Computed values

We ran DFT (r2SCAN) on La3Al [Pm-3m, #221] (with the lattice vectors of La3In) and found that its C44 is 20.75 GPa, its Poisson's ratio νH in the Hill approximation is 0.262, its longitudinal acoustic velocity (polycrystalline average) is 3.159 km s⁻¹, its S-wave velocity of the polycrystalline material is 1.794 km s⁻¹ and its elastic-constant Debye temperature TD is 185.7 K. When unstrained La3Al (Pm-3m) is measured, the Debye temperature is 160 K (single crystal, calorimetric, T^3 term of the low-temperature heat capacity in 5 T).
We ran PET-OMat-S (machine-learned potential) on Th2Ag [I4/mcm, #140] and found that its C44 is 23.70 GPa, its Poisson's ratio νH in the Hill approximation is 0.384, its longitudinal acoustic velocity (polycrystalline average) is 2.907 km s⁻¹, its S-wave velocity of the polycrystalline material is 1.261 km s⁻¹ and its elastic-constant Debye temperature TD is 139.2 K.
When A-type Lu2O3 [P-3m1, #164] is calculated with DFT (PBE), the C44 is 85.71 GPa.
When Al3Fe [Pm-3m, #221] is calculated with DFT (r2SCAN) (remark: doubtful), the C44 is 105.7 GPa, the Poisson's ratio νH in the Hill approximation is 0.267, the longitudinal acoustic velocity (polycrystalline average) is 7.622 km s⁻¹, the S-wave velocity of the polycrystalline material is 4.300 km s⁻¹ and the elastic-constant Debye temperature TD is 600.8 K.
We ran PET-OMat-S (machine-learned potential) on Y2SbBi [R-3m, #166] and found that its C44 is 42.58 GPa, its Poisson's ratio νH in the Hill approximation is 0.271, its longitudinal acoustic velocity (polycrystalline average) is 3.639 km s⁻¹, its S-wave velocity of the polycrystalline material is 2.039 km s⁻¹ and its elastic-constant Debye temperature TD is 215.5 K.
We ran MACE-MPA-0 (machine-learned potential) on Fe2PtNi [R3m, #160] and found that its C44 is 43.50 GPa, its Poisson's ratio νH in the Hill approximation is 0.370, its longitudinal acoustic velocity (polycrystalline average) is 4.505 km s⁻¹, its S-wave velocity of the polycrystalline material is 2.047 km s⁻¹ and its elastic-constant Debye temperature TD is 292.0 K.
When Ti6BSnSi [P-6, #174] is calculated with PET-OMat-S (machine-learned potential), the C44 is 95.00 GPa.
When CaF2-type PtIn2 is calculated with DFT (PBE), the C44 is 28.83 GPa, the Poisson's ratio νH in the Hill approximation is 0.361, the longitudinal acoustic velocity (polycrystalline average) is 3.499 km s⁻¹, the S-wave velocity of the polycrystalline material is 1.631 km s⁻¹ and the elastic-constant Debye temperature TD is 193.2 K.
When Na3As [P63/mmc, #194] (with the lattice vectors of Na3Sb) is calculated with DFT (PBEsol), the C44 is 6.38 GPa, the Poisson's ratio νH in the Hill approximation is 0.276, the longitudinal acoustic velocity (polycrystalline average) is 3.088 km s⁻¹, the S-wave velocity of the polycrystalline material is 1.718 km s⁻¹ and the elastic-constant Debye temperature TD is 185.5 K.
We ran SevenNet-l3i5+D3(BJ) (machine-learned potential) on MgCdTe2 [I-42d] and found that its C44 is 16.34 GPa.
We ran PET-OMat-S (machine-learned potential) on TiMo3 [Fm-3m, #225] and found that its C44 is 69.41 GPa, its highest Γ-point phonon frequency of the simulation cell is 280.9 cm⁻¹, its Poisson's ratio νH in the Hill approximation is 0.377, its longitudinal acoustic velocity (polycrystalline average) is 5.722 km s⁻¹, its S-wave velocity of the polycrystalline material is 2.539 km s⁻¹ and its elastic-constant Debye temperature TD is 340.7 K.
We ran PW91 on SnGe2C [P-6m2, #187] and found that its C44 is 42.75 GPa.
When SiGe [P63/mmc] is calculated with PET-OMAD-S (machine-learned potential), the C44 is 41.18 GPa.
We ran PET-OMat-S (machine-learned potential) on ordered CuAl0.5In0.5Te2 [I-4, #82] and found that its C44 is 27.16 GPa, its Poisson's ratio νH in the Hill approximation is 0.308, its longitudinal acoustic velocity (polycrystalline average) is 3.641 km s⁻¹, its S-wave velocity of the polycrystalline material is 1.917 km s⁻¹ and its elastic-constant Debye temperature TD is 206.4 K.
When Mo2Ag2Cu [I4mm, #107] is calculated with SevenNet-l3i5 (machine-learned potential), the C44 is 85.69 GPa.
When BiSbCl3I3 [P3, #143] is calculated with MACE-MPA-0+D3(BJ) (machine-learned potential), the C44 is 2.72 GPa and the Poisson's ratio νH in the Hill approximation is 0.276.
We ran PET-OMat-S (machine-learned potential) on BaFe2SnO6 [P4/mmm] and found that its C44 is 67.21 GPa and its Poisson's ratio νH in the Hill approximation is 0.335.
We ran Stillinger-Weber (force field) on ordered HgS0.4Se0.4Te0.2 [R3m, #160] and found that its C44 is 17.43 GPa.
When Cd6S5Te [P3m1, #156] is calculated with DFT (PBEsol) (remark: doubtful), the C44 is 13.41 GPa, the Poisson's ratio νH in the Hill approximation is 0.393, the longitudinal acoustic velocity (polycrystalline average) is 3.825 km s⁻¹, the S-wave velocity of the polycrystalline material is 1.606 km s⁻¹ and the elastic-constant Debye temperature TD is 182.1 K.
When Sn3S2Se [P-3m1, #164] (with the lattice vectors of Pb3S2Se) is calculated with DFT (r2SCAN), the C44 is 34.83 GPa, the Poisson's ratio νH in the Hill approximation is 0.215, the longitudinal acoustic velocity (polycrystalline average) is 3.900 km s⁻¹, the S-wave velocity of the polycrystalline material is 2.348 km s⁻¹ and the elastic-constant Debye temperature TD is 255.9 K.
When BaCd2Sb2 [P-3m1, #164] is calculated with PET-OMAD-S (machine-learned potential), the C44 is 7.19 GPa, the Poisson's ratio νH in the Hill approximation is 0.350, the longitudinal acoustic velocity (polycrystalline average) is 2.993 km s⁻¹, the S-wave velocity of the polycrystalline material is 1.437 km s⁻¹ and the elastic-constant Debye temperature TD is 152.5 K.
When Sn2Si4C3Ge3 [P3m1, #156] is calculated with PET-OMAD-S (machine-learned potential), the C44 is 45.31 GPa, the Poisson's ratio νH in the Hill approximation is 0.271, the Vickers hardness (empirical model) is 8.287 GPa, the longitudinal acoustic velocity (polycrystalline average) is 6.019 km s⁻¹, the S-wave velocity of the polycrystalline material is 3.373 km s⁻¹ and the elastic-constant Debye temperature TD is 432.0 K.
When KTlI2 [P-3m1, #164] is calculated with SevenNet-l3i5 (machine-learned potential), the C44 is 7.31 GPa.
We ran DFT (LDA) on fcc Pt and found that its C44 is 82.15 GPa, its Poisson's ratio νH in the Hill approximation is 0.395, its longitudinal acoustic velocity (polycrystalline average) is 4.234 km s⁻¹, its S-wave velocity of the polycrystalline material is 1.768 km s⁻¹ and its elastic-constant Debye temperature TD is 243.0 K. When it is measured, the C44 is 76.5 GPa (fcc), the Poisson's ratio is 0.39 (298 K), the longitudinal speed of sound is 3.96 km/s (polycrystal, 293 K), the transverse speed of sound is 1730 m/s (293 K) and the Debye temperature is 230 K (fcc).
When Cu3Co2Ni3 [P-4m2, #115] is calculated with PET-OMat-S (machine-learned potential), the C44 is 105.2 GPa, the Poisson's ratio νH in the Hill approximation is 0.320, the longitudinal acoustic velocity (polycrystalline average) is 5.534 km s⁻¹, the S-wave velocity of the polycrystalline material is 2.846 km s⁻¹ and the elastic-constant Debye temperature TD is 424.6 K.
We ran PET-OMAD-S (machine-learned potential) on LiMg [P4/mmm] (remark: doubtful) and found that its C44 is 27.76 GPa, its Poisson's ratio νH in the Hill approximation is 0.246, its longitudinal acoustic velocity (polycrystalline average) is 5.910 km s⁻¹, its S-wave velocity of the polycrystalline material is 3.429 km s⁻¹ and its elastic-constant Debye temperature TD is 418.7 K.
When TaNiSi [F-43m, #216] is calculated with AM05, the C44 is 82.42 GPa, the Poisson's ratio νH in the Hill approximation is 0.326, the longitudinal acoustic velocity (polycrystalline average) is 5.594 km s⁻¹, the S-wave velocity of the polycrystalline material is 2.843 km s⁻¹ and the elastic-constant Debye temperature TD is 387.5 K.
We ran PET-MAD-S 1.6 (machine-learned potential) on ordered Sc0.4In0.2Al0.4N [R-3m, #166] and found that its C44 is 142.9 GPa, its Poisson's ratio νH in the Hill approximation is 0.220, its longitudinal acoustic velocity (polycrystalline average) is 8.947 km s⁻¹, its S-wave velocity of the polycrystalline material is 5.358 km s⁻¹ and its elastic-constant Debye temperature TD is 810.9 K.
We ran DFT (PBE) on Hf2Si2PI [P4mm, #99] and found that its C44 is 34.04 GPa.
We ran MACE-MPA-0 (machine-learned potential) on Fe3CoPdNi [P4mm, #99] and found that its C44 is 98.59 GPa, its Poisson's ratio νH in the Hill approximation is 0.335, its longitudinal acoustic velocity (polycrystalline average) is 5.142 km s⁻¹, its S-wave velocity of the polycrystalline material is 2.563 km s⁻¹ and its elastic-constant Debye temperature TD is 369.3 K.
When wurtzite InAs [P63mc] is calculated with GFN1-xTB (tight binding), the C44 is 11.43 GPa, the Poisson's ratio νH in the Hill approximation is 0.372, the Vickers hardness (empirical model) is 2.233 GPa, the longitudinal acoustic velocity (polycrystalline average) is 3.601 km s⁻¹, the S-wave velocity of the polycrystalline material is 1.624 km s⁻¹ and the elastic-constant Debye temperature TD is 179.4 K. In the lab, InAs (F-43m) shows a Poisson's ratio of 0.3, a longitudinal speed of sound of 4.28 km/s and a transverse speed of sound of 2.35 km/s. In the lab, InAs (sphalerite, F-43m) shows a Vickers hardness of 3.3 GPa and a Debye temperature of 249 K.
When ordered ZnS0.25Se0.5Te0.25 [I-4, #82] is calculated with PET-OMAD-S (machine-learned potential), the C44 is 37.53 GPa.